DFT results

Crystal	Space group	System	Method	Remark	Result	observed
dicobalt silicide (Co2Si)	Pnma, No. 62	-	LDA	-	magnetization M 0.00 μB per atom	-
ordered Sb2S1.5Te1.5	C2/m, No. 12	+1.2% strain applied along the [001] axis	PBE+D3(BJ)	-	elastic strain energy 0.641 meV per atom; uniaxial stress σ (positive in tension) 0.625 GPa	-
LaLuAl2O6	I-42m	-	r2SCAN	-	hole effective mass mh* harmonically averaged over directions 1.130 m_e	-
Pt2Si	P-62m	+2.4% biaxial strain in the (0001) plane	MACE-MPA-0 (machine-learned potential)	-	elastic strain energy 12.13 meV per atom; ⟨σ∥⟩ (tension positive) 5.178 GPa	-
Ru4Co	R-3m	+1.2% biaxial strain in the (0001) plane	PBE	-	atomic volume 13.6 Å^3/atom	-
LaBiAl2O6	I-42m, No. 121	-	BLYP	doubtful	hole effective mass mh* harmonically averaged over directions 1.323 m_e	-
GeSi2C3	I-4m2, No. 119	using the PbSi2C3 cell parameters	PET-OMat-S (machine-learned potential)	-	bulk modulus B0 96 GPa	-
ordered AlAs0.5Sb0.5	R3m, No. 160	-	PBE	-	formation energy -0.29 eV per atom	-
coesite (silica)	C2/c, No. 15	(001) biaxial strain, ε = -4.5%	MACE-MPA-0 (machine-learned potential)	-	elastic strain energy 33.91 meV per atom; ⟨σ∥⟩ (tension positive) -10.77 GPa	-
Ge2Sn	P-3m1, No. 164	-	LDA	-	lowest ω_opt(Γ) (< 0 if imaginary) 45.57 cm^-1	-
BaSrHfSnO6	F-43m, No. 216	-	PBEsol	doubtful: it includes the strain energy of another functional's geometry	formation energy -2.87 eV per atom	-
stannite-type CZTSe	-	-	PBE	doubtful: it includes the strain energy of another functional's geometry	formation energy -0.39 eV per atom	Cu2ZnSnSe4 (I-4): formation enthalpy = -392 kJ/mol (calorimetry of direct synthesis from the elements)
Ag4PdNiSn2	Pm, No. 6	+2% (001) biaxial strain, out-of-plane dimension fixed	revTPSS	-	DOS near EF (about ±0.2 eV) 0.420 states/eV per atom	-
InS	P63/mmc	-	LDA	-	atomic volume 25.2 Å^3/atom	InS (Pnnm): volume = 23.29 Å³/atom (diffraction)
trigonal barium disilicide	P-3m1, No. 164	at 1 GPa	r2SCAN	-	DOS near EF (about ±0.2 eV) 0.344 states/eV per atom	-
Al2Ga4P3As3	P1, No. 1	-1% strain applied along the [010] axis	GFN1-xTB (tight binding)	-	atomic volume 22.5 Å^3/atom	-
IrAl3	Pmm2	-	PBE	-	DOS near EF (about ±0.2 eV) 0.241 states/eV per atom; average Fermi velocity 4.739 10⁵ m/s	-
PbZrO2Se	P4/mmm, No. 123	at 6 GPa	PBE	-	me* 0.13 m_e	-
Y2Bi2AsCl	P3m1, No. 156	using the Y2Bi2PCl cell parameters	r2SCAN+D3(BJ)	-	DOS near EF (about ±0.4 eV) 0.637 states/eV per atom	-
B12GeC2	Cm	+2.4% uniaxial strain along [001]	PBEsol	doubtful	hole effective mass mh* harmonically averaged over directions 0.660 m_e	-
zinc telluride (ZnTe)	Cmcm, No. 63	-	MS2	-	calculated band gap 0.00 eV	ZnTe (zincblende, F-43m): band gap = 2.3 eV
NaAuRe2O8	I-4	-	PBEsol	doubtful	hole effective mass mh* harmonically averaged over directions 3.041 m_e	-
Y2O3	P-421c	+1.6% biaxial strain in the (110) plane	r2SCAN	-	me* 0.53 m_e	-
lonsdaleite silicon	-	(10-10) biaxial strain, ε = +0.5%	LDA	-	lowest ω_opt(Γ) (< 0 if imaginary) 101.4 cm^-1	-
K2Te	Fm-3m	-	PBE	-	calculated direct band gap 2.178 eV	-
ordered InP0.5As0.5	P3m1, No. 156	-	GFN1-xTB (tight binding)	-	atomic volume 27.3 Å^3/atom	-
ordered Cd0.5Hg0.5S0.5Se0.5	Pmm2, No. 25	(001) biaxial strain, ε = +3.6%	r2SCAN	-	calculated direct band gap 0.199 eV	-
PdAu4	C2/m, No. 12	(010) biaxial strain, ε = +3%	PBE	-	DOS near EF (about ±0.2 eV) 0.322 states/eV per atom	-
A15 V3Ge	-	(001) biaxial strain, ε = -4.5%	rev-vdW-DF2	-	DOS near EF (about ±0.2 eV) 0.895 states/eV per atom	-
Mg2HgSeTe2	I-4m2, No. 119	(001) biaxial strain, ε = +1.2%	PET-MAD-S 1.6 (machine-learned potential)	-	atomic volume 31.9 Å^3/atom	-
CuAl4	Ccce, No. 68	at 10 GPa	MACE-MPA-0 (machine-learned potential)	doubtful: it relaxed to a cell whose proportions differ from the given one's by over 8%	atomic volume 15.2 Å^3/atom	-
Pt2CuAl	P4/mmm, No. 123	+2.4% strain applied along the [001] axis	LDA	-	atomic volume 13.4 Å^3/atom	-